First-principles data

compound & symmetry & case & expt. & method & remark & result \\
\hline
InGeTe$_{3}$ & P$\bar{3}$1m & - & - & rVV10 & - & formation energy -0.16 eV/atom \\
SrPd$_{2}$Pt$_{2}$Ag & Imm2 & - & - & DFT (r2SCAN) & - & volume 18.5 Å³/atom \\
V$_{3}$N$_{2}$ & R$\bar{3}$c & - & - & DFT-PBEsol & - & formation energy -1.19 eV/atom \\
Li$_{2}$Mg$_{2}$SbAs & P4mm & - & - & DFT (r2SCAN) & - & hole mass (harmonic mean over directions) 0.405 m_e \\
LaZrB$_{4}$ & P6/mmm & - & - & DFT-PBEsol & - & bulk modulus 182 GPa \\
HfZrNiS4 & Cm & -1% biaxial strain in the (001) plane & - & hybrid DFT (HSE06) & - & volume 18.9 Å³/atom \\
MgHf$_{2}$Pd$_{3}$ & P4/mmm & - & - & DFT-PBEsol & - & density 11.28 g/cm³; mean distance to the nearest neighbour 2.802 Å; lattice constant a 3.230 Å; lattice constant c 9.882 Å; mean distance from the Hf site to its 14 nearest neighbours 3.010 Å \\
HfZr$_{2}$S$_{4}$Se$_{2}$ & P$\bar{3}$m1 & - & - & optB88-vdW & - & calculated band gap 0.51 eV \\
TaTiGe2 & P2/m & - & - & DFT-PBEsol & - & volume 16.0 Å³/atom \\
Pd$_{2}$SO & Fmmm & - & - & PET-OMAD-S (machine-learned potential) & - & volume 15.1 Å³/atom \\
Ag5F4Br & I4/m & - & - & DFT (r2SCAN) & - & volume 16.4 Å³/atom \\
WMnFeAl & F$\bar{4}$3m & - & - & hybrid DFT (HSE06) & - & lowest optical phonon at the zone centre (negative if imaginary) 187.2 cm⁻¹ \\
Tl$_{3}$RbS$_{2}$ & P$\bar{4}$m2 & pressurized to 0.5 GPa & - & WC & - & calculated band gap 0.00 eV \\
KTlPbI4 & Cm & - & - & AM05 & - & volume 43.9 Å³/atom \\
LiI (lithium iodide) & P$\bar{3}$m1 & +0.5% [1$\bar{1}$00] uniaxial strain & unstrained LiI (Fm-3m): volume = 27.00 Å³/atom (diffraction) & rev-vdW-DF2 & - & volume 32.7 Å³/atom \\
LaY$_{2}$In & P4/mmm & - & - & PET-MAD-S 1.6 (machine-learned potential) & - & lowest optical phonon at the zone centre (negative if imaginary) 74.76 cm⁻¹ \\
CdI2-type tin diselenide & - & +2% [0001] uniaxial strain & - & rev-vdW-DF2 & without LO-TO splitting & highest zone-center phonon frequency 238 cm-1 \\
Mg$_{3}$ZnSi$_{2}$O$_{8}$ & Cm & under uniaxial strain of +3% in the [001] direction, other dimensions fixed & - & hybrid DFT (HSE06) & without LO-TO splitting & highest zone-center phonon frequency 847 cm-1 \\
Al$_{3}$PSb$_{2}$ & I$\bar{4}$m2 & biaxial ε$_{∥}$ = -3%, (001) plane & - & DFT (r2SCAN) & - & strain normal to the (001) plane 2.825 % \\
In$_{3}$TeS$_{2}$ & C2/m & - & - & PBEsol+D3(BJ) & - & volume 28.3 Å³/atom \\
A-type Y2O3 & P-3m1 & - & Y2O3 (Ia-3): volume = 15.07 Å³/atom (298 K, diffraction) & DFT (LDA) & - & volume 12.9 Å³/atom \\
NiO & R-3m & -1% uniaxial strain along [1-100] & unstrained NiO (R-3m): band gap = 4.0 eV (powder, O K-edge x-ray emission and absorption) & r2SCANh & doubtful: the step to a band edge, which was taken from another method's bands, may not hold here & calculated band gap 3.97 eV \\
HfTiGe$_{2}$O$_{8}$ & Pmmm & - & - & hybrid DFT (HSE06) & - & calculated band gap 2.93 eV \\
Al$_{4}$BAs$_{3}$Sb$_{2}$ & Cm & - & - & PET-OMat-S (machine-learned potential) & - & formation energy -0.18 eV/atom \\
MgIn2SeSTe2 & P1, No. 1 & - & - & DFT-PBEsol & - & hole mass (harmonic mean over directions) 0.241 m_e; shear modulus (Hill average) 13.80 GPa; Young's modulus (Hill average) 35.46 GPa; highest zone-centre vibration of the computed cell 312.7 cm⁻¹; energy of mixing from MgIn2Se2Te2 and MgIn2S2Te2 in the C2 structure 0.245 meV/atom; Poisson's ratio (Hill average) 0.284 \\
NaLi$_{2}$AcP$_{2}$ & P$\bar{3}$m1 & - & - & DFT (LDA) & - & elastic Debye temperature 378.6 K \\
Zn6S2Te3Se & P1 & - & - & hybrid DFT (HSE06) & - & volume 24.7 Å³/atom \\
MgGaPd2 & Fm-3m & - & - & rSCAN & - & density of states within about 0.2 eV of the Fermi level 0.373 states/eV per atom; mean Fermi velocity 9.166 10⁵ m/s \\
Sr$_{2}$Hg$_{2}$PAs & P$\bar{6}$m2 & - & - & WC & - & density of states within about 0.2 eV of the Fermi level 0.452 states/eV per atom \\
Ti$_{3}$MoCuNi & I4/mmm & biaxial ε$_{∥}$ = +2%, (110) plane & - & hybrid DFT (HSE06) & - & calculated band gap 0.00 eV \\
zinc-blende SiGe & F-43m & +1.2% uniaxial strain along [001] & - & GFN1-xTB (tight binding) & - & energy relative to the unstrained cell 0.806 meV/atom; uniaxial stress, positive in tension 0.925 GPa \\
In$_{2}$Ga$_{3}$NAs$_{4}$ & R3m & biaxial ε$_{∥}$ = +1%, (0001) plane & - & DFT (r2SCAN) & - & lattice constant a 4.015 Å; lattice constant c 48.60 Å; density 5.524 g/cm³; mean distance to the nearest neighbour 2.350 Å; shortest distance from In to its first shell of neighbours 2.382 Å; longest distance from In to its first shell of neighbours 2.651 Å \\